{"compound": "tetragonal AlTi2Hf", "space_group": "No. 123", "method": "DFT (r2SCAN)", "volume [Å³ per atom]": 17.9}
{"compound": "rhombohedral ordered K0.5Li0.5GaH4", "space_group": "No. 148", "method": "DFT (r2SCAN)", "volume [Å³ per atom]": 12.9}
{"compound": "Mn3SiC", "space_group": "Cmcm", "method": "DFT (r2SCAN)", "volume [Å³ per atom]": 10.9}
{"compound": "RbAcSiS4", "space_group": "P21/m", "method": "r2SCAN+rVV10", "volume [Å³ per atom]": 27.4}
{"compound": "Ca2Pt2Zn3Ga", "space_group": "Cm", "method": "DFT (r2SCAN)", "volume [Å³ per atom]": 19.1}
{"compound": "orthorhombic AgLa2Se", "space_group": "No. 63", "method": "r2SCAN+rVV10", "volume [Å³ per atom]": 28.7}
{"compound": "Rb(O2)2", "space_group": "Cmce", "method": "DFT (r2SCAN)", "volume [Å³ per atom]": 18.9}
{"compound": "monoclinic CeCa3Na2Se6", "space_group": "No. 12", "method": "r2SCAN+rVV10", "volume [Å³ per atom]": 25.6}
{"compound": "hexagonal RhYAs", "space_group": "No. 189", "method": "DFT (r2SCAN)", "volume [Å³ per atom]": 18.3}
{"compound": "tetragonal Al7CuLa2", "space_group": "No. 99", "method": "DFT (r2SCAN)", "volume [Å³ per atom]": 20.3}
{"compound": "monoclinic SnSbAs2", "space_group": "No. 8", "method": "r2SCAN+rVV10", "volume [Å³ per atom]": 24.6}
{"compound": "K3Na2F6", "space_group": "C2/m", "method": "DFT (r2SCAN)", "volume [Å³ per atom]": 17.3}
{"compound": "tetragonal In2CuRh", "space_group": "No. 123", "method": "DFT (r2SCAN)", "volume [Å³ per atom]": 16.5}
{"compound": "tetragonal Pt2La5As", "space_group": "No. 140", "method": "DFT (r2SCAN)", "volume [Å³ per atom]": 28.2}
{"compound": "hexagonal Sn2InFe3", "space_group": "No. 191", "method": "DFT (r2SCAN)", "volume [Å³ per atom]": 18.1}
{"compound": "orthorhombic KPO3 (potassium metaphosphate)", "space_group": "No. 62", "method": "DFT (r2SCAN)", "volume [Å³ per atom]": 16.1, "experimental value": "volume = 17.11 Å³/atom (diffraction)"}
{"compound": "triclinic VRbH2Cl8", "space_group": "No. 2", "method": "r2SCAN+rVV10", "volume [Å³ per atom]": 22.7}
{"compound": "monoclinic Na3Cu(NO3)(P2O7)·3H2O", "space_group": "No. 11", "method": "DFT (r2SCAN)", "volume [Å³ per atom]": 10.8, "experimental value": "volume = 10.88 Å³/atom (150 K, diffraction)"}
{"compound": "Cs2RbUF8", "space_group": "I-4m2", "method": "r2SCAN+U", "volume [Å³ per atom]": 21.2}
{"compound": "C3H10N9NaO5", "space_group": "Pc", "method": "r2SCAN+rVV10", "volume [Å³ per atom]": 9.1, "experimental value": "volume = 9.62 Å³/atom (153 K, diffraction)"}
{"compound": "orthorhombic Sn4Cu4Pr3", "space_group": "No. 71", "method": "DFT (r2SCAN)", "volume [Å³ per atom]": 22.2}
{"compound": "orthorhombic NpScO3", "space_group": "No. 62", "method": "DFT (r2SCAN)", "volume [Å³ per atom]": 13.0}
{"compound": "Ba4PdBi2Sb2", "space_group": "C2/m", "method": "r2SCAN+rVV10", "volume [Å³ per atom]": 37.4}
{"compound": "monoclinic RuLuCa2O6", "space_group": "No. 14", "method": "DFT (r2SCAN)", "volume [Å³ per atom]": 12.4}
{"compound": "Mn(HF2)F3", "space_group": "C2/c", "method": "r2SCAN+U+rVV10", "volume [Å³ per atom]": 10.9}
{"compound": "tetragonal PdMgCa2Sr", "space_group": "No. 123", "method": "DFT (r2SCAN)", "volume [Å³ per atom]": 33.7}
{"compound": "monoclinic Cu3Sr2Si2", "space_group": "No. 12", "method": "DFT (r2SCAN)", "volume [Å³ per atom]": 19.5}
{"compound": "tetragonal FeCaSi", "space_group": "No. 129", "method": "DFT (r2SCAN)", "volume [Å³ per atom]": 19.2}
{"compound": "tetragonal Ta3Am2FrO10", "space_group": "No. 123", "method": "DFT (r2SCAN)", "volume [Å³ per atom]": 15.2}
{"compound": "orthorhombic CuKRbF4", "space_group": "No. 63", "method": "DFT (r2SCAN)", "volume [Å³ per atom]": 16.0}
{"compound": "monoclinic In2CuCa8", "space_group": "No. 12", "method": "DFT (r2SCAN)", "volume [Å³ per atom]": 32.3}
{"compound": "monoclinic CeS2Cl2", "space_group": "No. 12", "method": "r2SCAN+rVV10", "volume [Å³ per atom]": 26.9}